Computed values

| formula | symmetry | system | theory | remark | result | measured |
|---|---|---|---|---|---|---|
| In5AlNP5 | Cm | - | HSE06 | - | calculated band gap E_g 0.3 eV | - |
| CaLa2Se4 | Fd-3m | - | PET-MAD-S 1.6 (machine-learned potential) | - | arithmetic mean of the Voigt and Reuss shear moduli 5.41 GPa; Young's modulus (Voigt–Reuss–Hill average) 15.58 GPa; C11 44.46 GPa; C12 41.78 GPa; C44 12.35 GPa; ν_H 0.439 | - |
| ordered In0.75Al0.25As0.75Sb0.25 | Pmm2 | at 1 gigapascals | PBEsol | - | calculated band gap E_g 0.0 eV | - |
| ordered GaP0.8Sb0.2 | Cm | - | r2SCAN | - | largest normal-mode wavenumber at the simulation cell's Brillouin-zone center 377.8 cm⁻¹ | - |
| AlTe | R3m | - | r2SCAN+D3(BJ) | - | a 4.078 Å; cell length c 26.04 Å; density ρ 4.108 g/cm^3; average distance from each atom to its closest neighbor 2.613 Å; closest interatomic contact involving aluminum 2.555 Å | - |
| SrNiZnAl2 | I4mm | - | HSE06 | - | average DOS within approximately ±0.2 eV of the Fermi level 0.471 states/eV per atom | - |
| LaRhAs | I4_1md | -2.25% (001) biaxial strain | r2SCAN | without LO-TO splitting | highest Γ-point phonon frequency 239 cm⁻¹ | - |
| KLi2As | R-3m | - | r2SCAN0 | - | calculated lowest direct band-gap energy E_dir 1.969 eV | - |
| Mg2Ge2AsP3 | C2 | - | r2SCAN | doubtful | electron effective mass m* 0.39 m_e | - |
| RbNa2SbO4 | I-42m | - | r2SCAN+D3(BJ) | - | volume per atom 17 Å^3/atom | - |
| CdHg3SSeTe2 | Cm | - | PBEsol | - | volume per atom 31 Å^3/atom | - |
| InGaAlN3 | P3m1 | - | N12 | - | E_form -0.4 eV atom⁻¹ | - |
| Ta2CSi | Pmn2_1 | - | r2SCAN+SOC | - | average DOS within approximately ±0.2 eV of the Fermi level 0.304 states/eV per atom | - |
| Ta2Mo | P-3m1 | - | BEEF-vdW | without LO-TO splitting | highest Γ-point phonon frequency 208 cm⁻¹ | - |
| Ba2PtAl2 | R-3m | - | optB86b-vdW | doubtful: it includes the strain energy of another functional's geometry | E_form -0.6 eV atom⁻¹ | - |
| ScSe | P-6m2 | - | SevenNet-0 (machine-learned potential) | - | volume per atom 21 Å^3/atom | ScSe (Fm-3m): volume = 20.09 Å³/atom (diffraction) |